FeNi2 [Cmmm] by DFT (LDA) => total magnetic moment per atom 1.34 μ_B/atom; vs lab value: FeNi2 (alloy, Fm-3m): saturation moment per atom 1.444 μB (2 K, SQUID)
VMgNa$_2$F$_7$ [Imma] by DFT (r2SCAN) => total magnetic moment per atom 0.18 μ_B/atom
ordered Ge$_{0.25}$Si$_{0.75}$O$_2$ [C2], under biaxial strain of -0.75% in the (001) plane by DFT-PBE => length of lattice vector a 7.152 Å, cell parameter along the b axis 7.149 Å, length of lattice vector c 7.103 Å, ρ$_{calc}$ 2.605 g/cm3, average nearest-neighbor distance 1.639 Å, minimum distance from Ge to its nearest neighbors 1.753 Å
alpha-zirconium, +3.38% [0001]/[1$\bar{1}$00] shear strain by DFT-PBEsol => density of electronic states g(E) within roughly 0.2 eV on either side of the Fermi level 1.021 states/eV per atom, mean Fermi speed 3.272 10⁵ m/s, energy difference ΔE with respect to the unstrained lattice 1.663 meV atom⁻¹, shear stress τ 0.742 GPa